First-principles data

tetragonal Mg2Rh4TlSn (P4/mmm) / r²SCAN / formation energy -0.50 eV per atom
monoclinic Na3Ga5S6 (C2/m) / r²SCAN / formation energy -0.92 eV per atom
NaLiHg2 (Cmcm) / r²SCAN / formation energy -0.29 eV per atom
Mo2GaC MAX phase / r²SCAN / formation energy -0.13 eV per atom
orthorhombic LiSnO(OH) (Pmn21) / optB86b-vdW / formation energy -1.49 eV per atom
hexagonal NbSbS2 (P-6m2) / vdW-DF-cx / formation energy -0.88 eV per atom
trigonal BaPb2Cl6 (P321) / vdW-DF-cx / formation energy -1.78 eV per atom
tetragonal Lu(BF4)F2 (I-4) / r²SCAN / formation energy -3.69 eV per atom
rhombohedral Hg2TaVS4 (R3m) / GGA-PBEsol / formation energy -0.77 eV per atom
hexagonal cobalt monosilicide (CoSi) (P6/mmm) / r²SCAN / formation energy -0.31 eV per atom; vs expt.: CoSi (P213): formation enthalpy -100.4 kJ/mol (298 K)
tetragonal Li3PdH3 (P4/mmm) / r²SCAN / formation energy -0.44 eV per atom
rhombohedral Ba3SnSe3S (R3m) / r²SCAN / formation energy -1.92 eV per atom
orthorhombic antimonyl bromide (SbOBr) (Pnma) / r2SCAN+D3 / formation energy -1.10 eV per atom
monoclinic ordered CsSn0.5Ge0.5Br3 (P21/m) / r2SCAN+rVV10 / formation energy -1.28 eV per atom
orthorhombic lithium metatantalate (LiTaO3) (Pnna) / r²SCAN / formation energy -2.91 eV per atom; vs expt.: LiTaO3 (rhombohedral, R3c): formation enthalpy -1416 kJ/mol (powder, 298 K, oxide melt solution calorimetry with thermochemical cycle)
RbK4BH4 (P-4m2) / GGA-PBEsol / formation energy -0.22 eV per atom
orthorhombic LiBBr4 (Cmcm) / rev-vdW-DF2 / formation energy -0.78 eV per atom
monoclinic CsBiSb (C2/m) / r2SCAN+rVV10 / formation energy -0.40 eV per atom
spinel mercury chromite / HSE / formation energy -1.76 eV per atom
monoclinic Tl2HfSe3 (P21/m) / r2SCAN+rVV10 / formation energy -1.03 eV per atom
orthorhombic LaIn2I5 (Imm2) / r2SCAN+rVV10 / formation energy -1.11 eV per atom
hexagonal Ba2ZnSi3 (P-6m2) / r2SCAN+rVV10 / formation energy -0.45 eV per atom
tetragonal ScMgAu3 (I4mm) / r²SCAN / formation energy -0.69 eV per atom
MgNbC2O5 (P-1) / r2SCAN+rVV10 / formation energy -2.01 eV per atom